Computed values

We ran HSE06 on monoclinic MgCdHgZnTe4 (Pm, no. 6) and found that its calculated VBM–CBM gap is 1.53 eV.

When rhombohedral LuZnPO (R-3m, no. 166) (uniaxial strain ε = -1.6% along [1-100]) is calculated with HSE06, the calculated VBM–CBM gap is 1.65 eV.

When monoclinic In3AlP4 (indium aluminum phosphide) (Pm, no. 6) is calculated with HSE06, the calculated VBM–CBM gap is 1.98 eV. Experiment gives In3AlP4 (alloy, P63mc) a band gap of 2.05 eV (nanostructure, 300 K, cathodoluminescence).

When cubic intermetallic IrIn (Pm-3m, no. 221) is calculated with PBEsol, the calculated VBM–CBM gap is 0.00 eV.

We ran HSE06 on Pb2Ge2STe3 (R3m) (+1.2% biaxial strain in the (0001) plane) and found that its calculated VBM–CBM gap is 1.15 eV.

When trigonal intermetallic BaSrPd2Zn2 (P-3m1, no. 164) is calculated with HSE06, the calculated VBM–CBM gap is 0.00 eV.

When tetragonal intermetallic HfTiCu (I4mm, no. 107) (ε = +3% along [100], all other strain components zero) is calculated with HSE06, the calculated VBM–CBM gap is 0.00 eV.

We ran evGW@r²SCAN on AlNbO4 (F-43m) and found that its calculated VBM–CBM gap is 8.24 eV.

When MgO (magnesium oxide) (uniaxial strain ε = +1.5% along [111]) is calculated with LC-ωPBE, the calculated VBM–CBM gap is 12.14 eV. In the lab, unstrained MgO (rock-salt, Fm-3m) shows a band gap of 7.8 eV (approximate).

When W8NbMo (P-1) is calculated with HSE06, the calculated VBM–CBM gap is 0.00 eV.

We ran r²SCANh on rhombohedral Ga2Al5P4As3 (R3m, no. 160) and found that its calculated VBM–CBM gap is 1.97 eV.

We ran MS0 on hexagonal SnPt3Ge2 (tin platinum germanide) (P6/mmm, no. 191) (with the lattice vectors of SnCo3Ge2) and found that its calculated VBM–CBM gap is 0.00 eV.

When Pb3SeTe2 (Immm) is calculated with r2SCAN, the calculated VBM–CBM gap is 0.85 eV.

When monoclinic intermetallic Pd2GaAl2 (C2/m, no. 12) is calculated with r²SCAN+rVV10, the calculated VBM–CBM gap is 0.00 eV.

We ran HISS on trigonal In2Ga2STe3 (P3m1, no. 156) ((0001)-plane biaxial strain: -1.5%) and found that its calculated VBM–CBM gap is 1.47 eV.

We ran HSE06 on Co2HfSi2 (Fmmm) and found that its calculated VBM–CBM gap is 0.00 eV.